Computed values

PBEsol run on ZnGeN2 (zinc germanium dinitride) (P3m1, No. 156) finished: volume = 11.5 Å3/atom [lab value: ZnGeN2 (Pna21): volume 11.40 Å³/atom (diffraction)]
PBE run on Al5BGa2N8 (P3m1, No. 156) finished: conduction-band effective mass = 0.31 m0
GW (G0W0 from PBE) run on GaInO3 (R-3, No. 148) finished: computed min. direct gap = 3.280 eV [lab value: GaInO3 (β-Ga2O3 type, C2/m): band gap 3.3 eV (approximate)]
LDA run on rhombohedral perovskite rubidium germanium triiodide finished: computed VBM–CBM gap = 0.90 eV
HSE06 run on ScYGaN3 (P3m1) finished: computed min. direct gap = 2.873 eV
PET-OMat-S (machine-learned potential) run on FeNi4Pd2Pt (P4mm, No. 99) (remark: without LO-TO splitting) finished: highest phonon wavenumber at q = 0 (without LO–TO splitting) = 256 cm^-1
PBEsol run on Ge3Hf3N8 (Pm, No. 6) finished: average nearest-neighbor distance at the 4-coordinate Hf site = 2.031 Å
LDA (VWN) run on BiSi3 (Im-3m, No. 229), (001) biaxial strain, ε = +1% finished: DOS within ~0.2 eV of EF = 0.561 states/eV per atom